First-principles data

Na$_{2}$MoO$_{2}$S$_{2}$ (space group C2/c) was studied in PBEsol (remark: doubtful: it relaxed to a cell whose proportions differ from the given one's by over 8%), where its computed energy band gap equals 1.74 eV.
Within rMS-RPBEl, Au2InGaSe4 (space group I-42m) is found to have a computed energy band gap of 0.00 eV.
AgTlI$_{2}$ (space group I4/mcm) (pressurized to 2 GPa) was studied in DD-r2SCANH, where its computed energy band gap equals 2.40 eV.
Within DD-PBE0, RbCdYBr$_{5}$Cl (space group P1) (under uniaxial strain of +2% in the [001] direction, other dimensions fixed) is found to have a computed energy band gap of 6.20 eV.
SrAg$_{2}$PbCl$_{6}$ (space group R$\bar{3}$) was studied in PBEsol, where its computed energy band gap equals 3.11 eV.
Within HSE06, Mg3TeS2 (space group Cmc21) is found to have a computed energy band gap of 3.72 eV.
Within HSE06+D3(BJ), Ag3AuTeSe (space group Cm) is found to have a computed energy band gap of 0.89 eV.
Within HSE06, Nb$_{4}$Mo$_{3}$Pt (space group Pmmm) (biaxial ε$_{∥}$ = +1.5%, (001) plane) is found to have a computed energy band gap of 0.00 eV.
Within HSE06, In$_{4}$AsP$_{3}$ (space group Pm$\bar{3}$m) (+1% [110] uniaxial strain) is found to have a computed energy band gap of 0.00 eV.
Sc$_{3}$GeSe$_{2}$ (space group Immm) (+1.5% [100] uniaxial strain) was studied in HSE12, where its computed energy band gap equals 0.00 eV.
Within HSE06, Ta2CoAl3 (space group R-3m) (at 5 GPa) is found to have a computed energy band gap of 0.00 eV.
Within r2SCAN+rVV10, BSeCl (space group Amm2) is found to have a computed energy band gap of 2.23 eV.
Y$_{2}$GaSi$_{2}$ (space group P4/mbm) was studied in HSE06, where its computed energy band gap equals 0.00 eV.
γ-Mg$_{2}$SiO$_{4}$ (biaxial ε$_{∥}$ = +2%, (110) plane) was studied in CAM-B3LYP, where its computed energy band gap equals 9.94 eV. Measurements on unstrained Mg2SiO4 (forsterite, Pnma) find an optical gap of 7.5 eV (single crystal, onset of absorption, possibly excitonic, band gap may be higher, optical transmission).
Sb$_{2}$Se$_{2}$Te (space group R3m) (+2.4% [1$\bar{1}$00] uniaxial strain) was studied in LC-ωPBE, where its computed energy band gap equals 4.33 eV.
Within LDA, MgHgZnS$_{3}$ (space group Pmm2) is found to have a computed energy band gap of 0.86 eV.
Within LDA, RbSe$_{3}$Br (space group R3m) is found to have a computed energy band gap of 0.61 eV.
Within rVV10, SiGeBi2Se6 (space group P31m) is found to have a computed energy band gap of 0.32 eV.
Ba$_{2}$N (space group P4/nmm) was studied in vdW-DF2, where its computed energy band gap equals 0.00 eV. When Ba2N (R-3m) is measured, the band gap is 0 eV (metallic, no gap).
Within DD-r2SCANH, Ga$_{2}$O$_{3}$ (space group Pbcn) (+2% biaxial (100) strain at constant perpendicular cell length) is found to have a computed energy band gap of 4.90 eV. In experiments on unstrained Ga2O3 (C2/m), the band gap is 4.9 eV (direct).
Within HSE06+D3(BJ), Sn$_{2}$TeSe$_{4}$S$_{2}$ (space group C2) is found to have a computed energy band gap of 0.63 eV.
InBN$_{2}$ (space group I$\bar{4}$2d) was studied in PBEsol, where its computed energy band gap equals 1.87 eV.
SrPdAs (space group P6$_{3}$/mmc) (same cell size and shape as SrPdP) was studied in HSE03+SOC, where its computed energy band gap equals 0.00 eV.
Within HSE06, LuVO$_{4}$ (space group I4$_{1}$/amd) (same cell size and shape as BiVO$_{4}$) is found to have a computed energy band gap of 4.31 eV. When unstrained LuVO4 (I41/amd) is measured, the band gap is 3.76 eV (optical absorption).
Within r2SCAN+rVV10, W$_{2}$Se$_{2}$STe (space group Cm) is found to have a computed energy band gap of 0.75 eV.
HfInTe$_{2}$ (space group R$\bar{3}$m) (same cell size and shape as HfInSe$_{2}$) was studied in PBEsol, where its computed energy band gap equals 0.00 eV.
Within HSE06+D3, Sc2Cl2IBr3 (space group P1) is found to have a computed energy band gap of 3.87 eV.
In$_{2}$Ga$_{2}$PSb$_{3}$ (space group Cm) (pressurized to 1.5 GPa) was studied in B1WC, where its computed energy band gap equals 0.75 eV.
RbLi2AsBr6 (space group No. 148) was studied in r2SCAN+SOC, where its computed energy band gap equals 3.33 eV.
SrIn3 (space group R-3m) was studied in LDA, where its computed energy band gap equals 0.00 eV.
Within DSH+SOC, NaAg$_{4}$Cl$_{5}$ (space group I4/mmm) is found to have a computed energy band gap of 4.00 eV.
Y$_{3}$Sc$_{2}$GaN$_{6}$ (space group P3m1) (same cell size and shape as Y$_{3}$Sc$_{2}$InN$_{6}$) was studied in revPBE0, where its computed energy band gap equals 2.01 eV.